TiS (space group P-6m2), (11-20) surface, 9.6 Å thin film by PW91 (remark: doubtful: it includes the strain energy of another functional's geometry) => surface energy 1.73 J/m2
CaMg4O5 (space group R-3m), neutral Ca-on-Mg antisite (site 2 of 2), 40-atom cell by GGA-PBEsol => mean outward shift of the defect site's first shell of neighbours 0.097 Å, largest shift of a host atom 0.099 Å
MgCd₂S₃ (space group Imm2), (010) surface, 12.2 Å thin film by r²SCAN => electron affinity 4.05 eV
WGeSi (space group Cmmm), neutral W vacancy defect (next to 4 Ge and 6 Si), 36-site supercell, all Δμ = 0 relative to the elemental phases by MACE-MPA-0 (machine-learned potential) => formation energy 2.34 eV
ordered Cs₀.₇₅Rb₀.₂₅H (space group Pm-3m) by GGA-PBE (remark: doubtful: it includes the strain energy of another functional's geometry) => energy of mixing from RbH and CsH in the Fm-3m structure 7.310 meV/atom
LaAlTa₂O₈ (space group C2), neutral Ta vacancy defect (6-fold site), supercell of 36 atoms by r²SCAN => net spin moment of the cell 1 μB, largest spin moment on one atom 0.145 μB
ordered Rb₀.₅K₀.₅Re₂As₂ (space group C2/m), (010) surface, 7.9 Å thin film by GGA-PBEsol (remark: doubtful: it includes the strain energy of another functional's geometry) => surface energy 1.42 J/m2
SrSnO₃ (space group Imma), N substituting for O (3-fold site), substitution level 1/24 by GGA-PBE => substitution energy 5.09 eV
GaBP₂ (space group R3m) by GGA-PBEsol (remark: doubtful) => static dielectric constant 11.5
alpha-CuInSe₂, (110) surface, 8.1 Å thin film by r²SCAN => ionization energy 5.16 eV; vs experiment: CuInSe2 (I-42d): ionisation energy 5.65 eV (single crystal, (011) face, photoelectron spectroscopy)
stishovite (SiO₂), (001) surface, 4.0 Å thin film by GGA-PBE => mean distance to the nearest neighbour 1.664 Å, distance between the film's outermost nuclei 2.982 Å, shortest distance between two atoms 1.634 Å
HfTiN2 (space group C2/m), (010) surface, 13.9 Å film by PET-OMAD-S (machine-learned potential) => surface energy 2.81 J/m2
BN (space group P-6m2), sheet, 5 layers by rev-vdW-DF2 => electron affinity 1.62 eV; vs experiment: BN (cubic, F-43m): electron affinity -0.3 eV
Cd4TeSe3 (space group Pm-3m) by GGA-PBEsol => density 7.157 g/cm³, mean distance to the nearest neighbour 2.869 Å, lattice constant a 5.738 Å, mean distance from Te to its 6 nearest neighbours 2.869 Å, mean distance from Se to its 6 nearest neighbours 2.869 Å
CuBrI (space group P-4m2) by PBE+D3(BJ) => lattice constant a 3.816 Å, lattice constant c 11.71 Å
Cd2SeTe (space group P3m1), (11-20) surface, 9.1 Å film by HSEsol => calculated band gap 2.20 eV
ε-Cu3Sn (space group Pmmn) by PBE+D3 => calculated band gap 0.00 eV; vs experiment: Cu3Sn (Cmcm): band gap 0 eV (metallic, no gap)
GaAlNP (space group Pm), O substituting for N (next to 3 Al and 1 Ga), substitution level 1/8 by MACE-MPA-0 (machine-learned potential) => substitution energy -2.70 eV
rammelsbergite (NiAs₂), (100) surface, 11.7 Å thin film by GGA-PBE => work function 4.57 eV
MoReS3Se (space group P3m1), Sb substituting for Se, 1 in 4 by optB88-vdW (remark: doubtful: it includes the strain energy of another functional's geometry) => substitution energy 0.00 eV
ordered WSe₀.₂₅Te₁.₇₅ (space group P3m1), Sb substituting for W (site 2 of 4), substitution level 1/12 by rVV10 => substitution energy 2.70 eV
L12 Ni3Fe (space group Pm-3m), (111) surface, 4.1 Å film by DFT-LDA => net magnetic moment 1.17 μB/atom
Na2Li2TaNb3O12 (space group R3) by MACE-MPA-0 (machine-learned potential) => shear modulus (Hill average) 47.70 GPa, Young's modulus (Hill average) 122.2 GPa, elastic constant C11 168.4 GPa, elastic constant C12 48.77 GPa, elastic constant C13 53.72 GPa, elastic constant C33 187.5 GPa
Ta₄MoS₁₀ (space group Cm), free-standing 2D crystal, 2-layer by PBE+D3(BJ) => cleavage energy 0.58 J/m2
Hf2GeSi3 (space group C2) by GGA-PBEsol => density of states within about 0.4 eV of the Fermi level 0.309 states/eV per atom
ordered Ga₀.₅Al₀.₅Sb (space group R3m), (11-20) surface, 6.5 Å thin film by GGA-PBEsol => work function 4.82 eV
C (space group Fd-3m), (110) surface, 8.8 Å film, hydrogen-capped by GGA-PBEsol => calculated band gap 2.13 eV; vs experiment: bulk C (diamond, Fd-3m): band gap 5.4 eV (300 K)
GaAl₅P₂As₄ (space group Cm) by GGA-PBE => formation energy -0.50 eV/atom
Ti₂MoSi₆ (space group C222), (001) surface, 19.4 Å thin film by DFT-LDA => density of states within about 0.2 eV of the Fermi level 0.529 states/eV per atom
HfGe₂ (space group Cmcm), (001) surface, 9.4 Å thin film by vdW-DF (remark: doubtful: it includes the strain energy of another functional's geometry) => surface energy 0.89 J/m2
Na₃I₂Br (space group P-6m2) by PBE+D3(BJ) => calculated band gap 3.39 eV
BiSbTe₃, free-standing 2D crystal by GGA-PBEsol => lattice constant a 4.289 Å, lattice constant b 7.441 Å, height between the outermost atoms 7.442 Å